Hg2La in P6/mmm by r2SCAN+D4 → volume 26.1 Å³ per atom; vs lab value: volume = 25.83 Å³/atom (diffraction)
NbMoTe4 in P-6m2 by r2SCAN+rVV10 → volume 26.9 Å³ per atom
ZnHg3Se4 in P-43m by HSEsol → volume 26.7 Å³ per atom
SnSb3 in R-3m by r²SCAN → volume 30.9 Å³ per atom
Ag2SiS3 in P21/c by r²SCAN → volume 21.5 Å³ per atom
MoYN2 in C2/m by r²SCAN → volume 11.8 Å³ per atom
GeSiTe3 in P21/c by r2SCAN+rVV10 → volume 32.2 Å³ per atom
InLiGe2O6 in C2/c by r²SCAN → volume 12.1 Å³ per atom
Ga4SnO8 in C2/m by r2SCANh → volume 11.4 Å³ per atom
CuNbZr in P4/nmm by r²SCAN → volume 17.5 Å³ per atom
NiCu2O3 in I4/mmm by r²SCAN → volume 9.5 Å³ per atom
Ga2CaTe4 in I422 by r2SCAN+rVV10 → volume 30.9 Å³ per atom
Cu6LaCa2 in Imma by r²SCAN → volume 18.8 Å³ per atom
pseudowollastonite-type SrSiO3 by r2SCAN+rVV10 → volume 14.7 Å³ per atom; vs lab value: volume = 14.87 Å³/atom (293 K, diffraction)
SnZrY in I4/mmm by r²SCAN → volume 26.4 Å³ per atom
Sb8Se3S9 in P-1 by HSE06+D3 → volume 23.6 Å³ per atom
WSi2O6 in C2/c by r2SCAN+U → volume 12.3 Å³ per atom
Sr6CaSn(BO3)6 in R-3 by r²SCAN → volume 12.6 Å³ per atom
Ti5Bi4Sr2O18 in P1 by r2SCAN+rVV10 → volume 12.5 Å³ per atom
Mg3TeO6 in R-3 by r2SCAN+rVV10 → volume 10.9 Å³ per atom
TiRb2O3 in Cmce by r²SCAN → volume 19.9 Å³ per atom
InCu4Sc in F-43m by r²SCAN → volume 14.4 Å³ per atom
Cd3Te2S in Imm2 by r2SCAN+rVV10 → volume 31.1 Å³ per atom
cubic BAs by r2SCAN+rVV10 → volume 13.6 Å³ per atom; vs lab value: volume = 13.63 Å³/atom (diffraction)